Simulation summary

r2SCAN-L run on HgNiYGe2 (space group I-4m2), +1.5% biaxial strain in the (001) plane finished: DOS near E_F (about ±0.2 eV) = 0.273 states/eV per atom, E(ε) − E(0) = 3.354 meV per atom, mean in-plane normal stress in the tension-positive convention = 1.697 GPa
r²SCAN run on RbCrTe2 (space group R3m) finished: maximum zone-centre phonon frequency ω_max of the modelled cell = 223.0 cm⁻¹, maximum site-projected spin moment = 3.393 Bohr magnetons
r²SCAN run on Sr3SeTe2 (space group C2/m) finished: average volume per atom = 35.3 Å³/atom
PET-OMat-S+D3(BJ) (machine-learned potential) run on Zr2PbGeS6Se2 (space group Cm), at 1.5 GPa finished: average volume per atom = 21.6 Å³/atom
BEEF-vdW run on CaMgBi (space group I4/mmm) finished: DOS near E_F (about ±0.2 eV) = 0.231 states/eV per atom, G_H = 22.28 GPa, VRH-averaged elastic modulus E = 55.27 GPa, elastic modulus C11 = 67.07 GPa, elastic modulus C12 = 29.66 GPa, elastic modulus C13 = 13.82 GPa
rSCAN run on Al2Ga2SbAs3 (space group Pmm2), +1.5% biaxial strain in the (001) plane finished: theoretical band-gap energy = 0.81 eV
r²SCAN run on ordered K1.5Rb0.5LiBi (space group Pm) finished: average volume per atom = 38.5 Å³/atom
PET-MAD-S 1.6+D3(BJ) (machine-learned potential) run on SrCaAsBr (space group R3m) finished: formation energy from the elements = -1.93 eV atom⁻¹
r2SCAN+D3(BJ) run on Li4AgI5 (space group R3m) finished: mean high-frequency relative permittivity = 3.305, long-wavelength refractive index n_∞ averaged over polarisation directions = 1.818, birefringence (n_e − n_o) = -0.016
GGA-PBEsol run on ordered Mg0.25Zn0.75S0.5Se0.5 (space group R3m), -1% uniaxial strain along [0001] finished: E(ε) − E(0) = 0.680 meV per atom, uniaxial normal stress (compression negative) = -1.006 GPa
mBEEF run on CoCaF6 (space group R-3m) finished: net spin moment = 0.62 μB per atom
PET-MAD-S 1.6 (machine-learned potential) run on Ca4Mg4SeSTe6 (space group Pm) finished: θ_D from elastic constants = 162.9 K
PET-OMat-S (machine-learned potential) run on TiHgCu2Se4 (space group I-42m) finished: average volume per atom = 24.0 Å³/atom
HSE run on Zn6Pd4ScZr (space group I4mm) finished: DOS near E_F (about ±0.4 eV) = 0.378 states/eV per atom
PET-MAD-S 1.6 (machine-learned potential) run on YFrTe2 (space group P63/mmc) finished: G_H = 15.22 GPa, VRH-averaged elastic modulus E = 38.40 GPa, elastic modulus C11 = 45.27 GPa, elastic modulus C12 = 14.26 GPa, elastic modulus C13 = 17.13 GPa, elastic modulus C33 = 55.73 GPa
r²SCAN run on VTaGe (space group Imma) finished: formation energy from the elements = -0.28 eV atom⁻¹
GGA-PBEsol run on HgCs2GeCl6 (space group Fm-3m) finished: theoretical band-gap energy = 0.39 eV
WC run on RbGeP (space group R3m) finished: theoretical band-gap energy = 0.60 eV
GGA-PBEsol run on cesium silver bismuth bromide double perovskite, at 4 GPa (remark: without LO-TO splitting) finished: maximum zone-center phonon frequency (no LO-TO splitting) = 214 cm⁻¹; vs experiment: Cs2AgBiBr6 (Fm-3m) at ambient pressure: highest zone-centre phonon 177.3 cm⁻¹ (single crystal, multi-wavelength Raman spectroscopy)
GGA-PBEsol run on SnIn3Ca2 (space group Cm) finished: average volume per atom = 26.8 Å³/atom
GGA-PBEsol run on CdLi2SiSe3Te (space group Cm) finished: conduction-band effective mass = 0.18 m_0
r2SCAN+D3(BJ)-ATM run on Cd3BeSe2Te2 (space group Fmm2) finished: mean high-frequency relative permittivity = 6.992, long-wavelength refractive index n_∞ averaged over polarisation directions = 2.644
MACE-MPA-0 (machine-learned potential) run on Ba6Se3TeS2 (space group C2/m) finished: average volume per atom = 37.1 Å³/atom
r²SCAN run on TaAlPb2O6 (space group Fm-3m) finished: hole effective mass (harmonic mean over directions) = 0.464 m_0
GGA-PBEsol run on FeLiBr4 (space group I-4) finished: hole effective mass (harmonic mean over directions) = 1.234 m_0, G_H = 3.21 GPa, VRH-averaged elastic modulus E = 8.11 GPa, elastic modulus C11 = 8.55 GPa, elastic modulus C12 = 2.02 GPa, elastic modulus C13 = 5.72 GPa
r²SCAN run on IrNiCuAl (space group F-43m) finished: formation energy from the elements = -0.41 eV atom⁻¹
MS1 run on GaAgCuBO4 (space group I-4) finished: formation energy from the elements = -1.33 eV atom⁻¹
r²SCAN run on ordered MgAl0.75Ga0.25AsO (space group P1) finished: density = 3.804 g/cc, average nearest-neighbor distance = 2.050 angstrom, lattice constant a = 5.996 angstrom, b-axis lattice constant = 6.255 angstrom, c = 7.119 angstrom, ⟨d_NN⟩ for Ga = 1.980 angstrom
r²SCAN run on ordered Ba0.5Ca0.5Cu2Si2 (space group Cmmm), on the lattice of BaCaAu4Si4 finished: DOS near E_F (about ±0.2 eV) = 0.375 states/eV per atom
PET-OMat-S (machine-learned potential) run on tiemannite (mercury selenide) finished: average volume per atom = 30.8 Å³/atom; vs experiment: volume 28.15 Å³/atom (diffraction)
GGA-PBEsol run on GaSc3Ca2Te8 (space group Pm) finished: average volume per atom = 31.2 Å³/atom
GGA-PBEsol run on LiZrIrPb (space group F-43m) finished: elastic modulus C44 = 86.05 GPa, Poisson's ratio (Hill) = 0.304, polycrystalline longitudinal elastic wave velocity v_l = 4.322 km/s, v_t (polycrystal) = 2.292 km/s, θ_D from elastic constants = 295.7 K